DFT results

With DD-r2SCANH with spin-orbit coupling, we obtain for K2CuIn3Se6 (C2/c) (on the r2SCAN+rVV10 structure) a calculated energy gap of 2.2 eV.
With rev-vdW-DF2, we obtain for spinel zinc chromite (remark: in its own antiferromagnetic order) a magnetization M of 0.0 μ_B/atom.
With BLYP, we obtain for B19 PtMo a mean atomic volume of 16 Å³/atom.
With G₀W₀@HSE06, we obtain for CdSr2Ge2OS6 (P-421m, no. 113) (geometry: r2SCAN) a calculated energy gap of 4.6 eV. When it is measured, the band gap is 3.62 eV (tetragonal).
Calculations on TlSe-type thallium indium diselenide with PBE+D3 yield an a-axis length of 8.035 Å and a length of lattice vector c of 6.868 Å. As measured, it has a = 8.084, c = 6.844 Å (TlSe type, 298 K, X-ray powder diffraction).
With r2SCAN meta-GGA, we obtain for Y2C electride (R-3m) a ΔE_f of -0.4 eV/atom.
Calculations on chalcopyrite copper indium telluride with r2SCAN meta-GGA yield a mean atomic volume of 30 Å³/atom. Experiment gives CuInTe2 (I-42d) a volume of 29.33 Å³/atom (diffraction).
Calculations on rhombohedral boron carbide (R-3m, no. 166) with LAK yield a ΔE_f of 0.0 eV/atom. Experiment gives it a formation enthalpy of -71 kJ/mol, or -0.147 eV/atom (298 K).
With r2SCAN meta-GGA, we obtain for orthorhombic perovskite silver niobate (Pbcm, no. 57) a mean atomic volume of 12 Å³/atom. Experiment gives it a volume of 12.15 Å³/atom (292 K, diffraction).
With DFT (PBEsol), we obtain for cubic cesium tin chloride (Pm-3m, no. 221) an a-axis length of 5.513 Å. When it is measured, a = 5.589 Å (powder XRD).
With RPA, we obtain for rutile-type manganese(II) fluoride (structure optimized with r2SCAN+U) a cohesion energy of 4.21 eV/atom. When it is measured, the cohesive energy is 294.8 kcal/mol.
Calculations on rock-salt manganese(II) oxide (Fm-3m, no. 225) with r2SCAN+U, with HSE06's ε∞ yield a maximum phonon frequency at Γ with the non-analytical term correction of 541 cm-1 and a zone-centre longitudinal optic mode frequency of 541 cm-1. Experimentally, it has a zone-centre LO phonon of 550 cm⁻¹ (rocksalt, 298 K, IR reflectance).
With r2SCAN+D4, we obtain for pyrite-type manganese ditelluride a mean atomic volume of 27 Å³/atom. In experiments on MnTe2 (Pa-3), the volume is 27.89 Å³/atom (diffraction).
Calculations on fluorite-type CoSi2 (Fm-3m) with vdW-DF-cx yield a longitudinal sound velocity of 7.52 km/s, a v_T of 3.77 km/s and a θ_Debye of 538 K. Measurements on it find a Debye temperature of 520 K (calorimetric, low-temperature specific heat).
Calculations on lacunar spinel Mo4GaS8 (F-43m, no. 216) with AM05 yield a spin moment per Mo atom of 0.15 μ_B.
With DFT (PBEsol), we obtain for SnNbNi2 (Fm-3m, no. 225) an a-axis length of 6.118 Å. When it is measured, a = 6.16 Å (experimental value quoted from Boff 1996).
With B3LYP, we obtain for Cs2Ba3(P2O7)2 (P212121) a calculated energy gap of 6.6 eV.
With MS2, we obtain for Pb2VO2(SeO3)2Cl (P21) a calculated energy gap of 1.6 eV. Experimentally, Pb2VO2(SeO3)2Cl (monoclinic) has a band gap of 2.41 eV.
With r2SCAN meta-GGA, we obtain for xenotime holmium phosphate an effective isotropic shear modulus μ of 70.5 GPa, an isotropic modulus of elasticity E of 184 GPa, an isotropic Poisson ratio ν of 0.307, a C11 of 299 GPa, a C12 of 32.7 GPa and a C13 of 104 GPa. Measurements on HoPO4 (I41/amd) find a Young's modulus of 170 GPa (polycrystal, 98% dense) and a Poisson's ratio of 0.299 (polycrystal, 98% dense).
With LAK, we obtain for orthorhombic platinum silicide (Pnma, no. 62) a ΔE_f of -0.6 eV/atom. Measurements on PtSi (Pnma) find a formation enthalpy of -120 kJ/mol (298.15 K).
Calculations on alpha-potassium ytterbium tungstate with r2SCAN+rVV10 (remark: without LO-TO splitting) yield a maximum zone-center phonon frequency (no LO-TO splitting) of 939 cm-1.
Calculations on chalcopyrite cadmium tin phosphide with SCAN yield an a-axis length of 5.911 Å and a length of lattice vector c of 11.592 Å. Experimentally, it has a = 5.9 Å.
With r2SCAN meta-GGA, we obtain for Ba8Sn4S15 (Pca21) a ΔE_f of -1.7 eV/atom.
With HSE06 hybrid DFT, we obtain for Hg3Se2Br2 (C2/m, no. 12) a calculated energy gap of 2.5 eV. As measured, it has a band gap of 2.22 eV (direct).